Simulation summary

Rb2HgS2 (I4/mmm) was studied in r²SCAN+rVV10, where its lowest optical vibration at Γ equals 19 cm⁻¹ and its highest vibration at Γ, with the longitudinal shift equals 408 cm⁻¹.
Ni1 S1 Se1 (Pmn21, #31) was studied in r2SCAN, where its volume equals 17.1 Å³/atom.
Within r2SCAN, WO3 (R-3c) is found to have a net moment of 0.00 μB/atom.
Within r2SCAN, Mo3 Ti4 Zn1 (P4mm, #99) is found to have a volume of 15.9 Å³/atom.
lead chloride fluoride (PbClF) (P31m, #157) was studied in r2SCAN, where its electronic permittivity equals 4.43.
Within r²SCAN with independent particles and HSE06's gap, zircon-type scandium orthovanadate (I41/amd, #141) is found to have a Abbe number of 24.9.
Cl4 Hg1 Zn1 (P-42c, #112) was studied in HSE06+D3, where its net moment equals 0.00 μB/atom.
Within r²SCAN+rVV10, F2 Mo1 O4 Zn2 (C2, #5) is found to have a volume of 10.8 Å³/atom.
Within full matrix elements in PBEsol, on HSE06's bands, Al2 Li1 Na1 Te4 (I-4, #82) (carriers: holes) is found to have a hole mobility from full matrix elements of 69 cm²/(V s).
Within r2SCAN, Se7 Y5 (C2/m, #12) is found to have a volume of 26.0 Å³/atom.
dimagnesium silicate (Mg2SiO4) (P-3m1, #164) was studied in r2SCAN (remark: without LO-TO splitting), where its top optical phonon equals 982 cm-1. In experiments on Mg2SiO4 (Fd-3m), the highest zone-centre phonon is 834 cm⁻¹ (Raman).
Within vdW-DF3-opt2, I2 Te2 Th1 (P-1, #2) is found to have a volume of 39.6 Å³/atom. Measurements on I2 Te2 Th1 (C2/m) find a volume of 39.44 Å³/atom (diffraction).
Within r2SCAN, F18 Si2 Tl6 Zr1 (P-31m, #162) is found to have an energy of formation of -2.96 eV/atom.
NaBa3N (P63/mmc) was studied in r²SCAN+rVV10, where its share of sunlight that a flat surface absorbs equals 55 %, its plasmonic quality −ε1/ε2 at 633 nm equals 0.42 and its reflectance at 633 nm equals 41 %.
Within HSE06, Sr3Cu2(CN2)N2 (P-4m2) is found to have a computed least direct gap of 1.65 eV.
Within optB86b-vdW, Br1 H2 N1 Sn1 (Immm, #71) is found to have a net moment of 0.00 μB/atom.
MgZn2BN3 (P63mc) was studied in r²SCAN+rVV10 with independent particles and HSE06's gap, at long wavelengths, where its long-wave birefringence by independent particles equals 0.101 and its long-wave refractive index by independent particles equals 2.11.
Cu1 Ga1 Ge1 S4 (I-4, #82) (temperature: 300) was studied in Boltzmann equation in PET-MAD, on a structure that the potential relaxed and DFT didn't, where its mean lattice thermal conductivity at 300 K by the Boltzmann equation in a learned potential equals 11.01 W/(m K), its lattice thermal conductivity in its best direction at 300 K by the Boltzmann equation in a learned potential equals 13.29 W/(m K), its lattice thermal conductivity in its worst direction at 300 K by the Boltzmann equation in a learned potential equals 9.86 W/(m K), its ratio of the best direction's lattice thermal conductivity to the worst's at 300 K by the Boltzmann equation in a learned potential equals 1.35, its mean lattice thermal conductivity with one isotope of each element at 300 K by the Boltzmann equation in a learned potential equals 11.25 W/(m K) and its mean width of the phonons, as a share of their frequency, at 300 K by the Boltzmann equation in a learned potential equals 1.8 %.
Ba2BiTaO6 (R-3) was studied in r²SCAN+rVV10, where its energy of formation equals -2.84 eV/atom.
Within r2SCAN, Pr2MgAu4Hg2 (R-3m) (remark: 4f moments left out) is found to have a net moment of 0.00 μB/atom.
SrNi2Ge2 (I4/mmm) (wavelength: 532, thickness: 10) was studied in PBEsol, from the optical spectrum, where its plasma energy of the free electrons equals 5.17 eV.
Within r2SCAN, Ag4TeS7 (R3) is found to have a least plasma energy over polarisations of 4.03 eV, a share of sunlight that a flat surface absorbs of 55 % and a transmittance of daylight through a film 200 nm thick of 7 %.
Within r²SCAN, from the optical spectrum, Au2 Ga1 Li1 (Fm-3m, #225) is found to have a plasma energy of the free electrons of 8.43 eV.
Within linear response in r²SCAN, Mo2CuBe3 (R-3m) is found to have an electron-phonon coupling λ in r2SCAN of 0.40.
Within r2SCAN, Ba1 Cu2 Li4 (P4/mmm, #123) is found to have a computed band gap of 0.00 eV.
Within DD-r²SCANH with spin-orbit coupling, K2MgSnI6 (P312) is found to have an excess of the least direct gap over the band gap by DD-r2SCANH of 0.00 eV.
YMgAl (P-62m) (pair: Al Mg) was studied in PET-MAD, in a cluster expansion on structures that the potential relaxed and DFT didn't, where its disordering temperature by a learned potential's cluster expansion equals 2178 K, its share of antisites at 1000 K by a learned potential's cluster expansion equals 4.7 % and its ordering energy by a learned potential's cluster expansion equals 102 meV per atom.
Within r2SCAN, In1 Pd2 Sb1 (P-6m2, #187) is found to have a density of 9.23 g/cm³, an energy above competing phases of 32 meV/atom, a cohesive energy of 3.77 eV/atom and a states at Fermi level of 0.47 per eV per atom.
Within r²SCAN+rVV10, H1 In1 S1 Se1 (Cmc21, #36) is found to have an energy of formation of -0.50 eV/atom.
Within r2SCAN, Be1 Ge1 N2 (Pmc21, #26) is found to have a density of 4.96 g/cm³, an energy above competing phases of -162 meV/atom and a cohesive energy of 5.08 eV/atom.
Ge1 In1 Li1 Pd4 (P4/mmm, #123) was studied in r2SCAN, where its phonon-limited resistivity at 300 K equals 7.2 μΩ cm.
Within a learned potential, harmonic, on a structure that the potential relaxed and DFT didn't, calcium orthosilicate (Ca2SiO4) (P212121, #19) is found to have a lowest optical phonon at Γ (negative if imaginary) by a learned potential of 62 cm⁻¹, a highest phonon at Γ without the LO shift by a learned potential of 998 cm⁻¹, a lowest phonon among the waves that double the cell (negative if imaginary) by a learned potential of 35 cm⁻¹, a most imaginary phonon (negative, or 0 if there is none) by a learned potential of 0 cm⁻¹, a top of the phonon spectrum by a learned potential of 1065 cm⁻¹ and a mean phonon frequency by a learned potential of 410 cm⁻¹.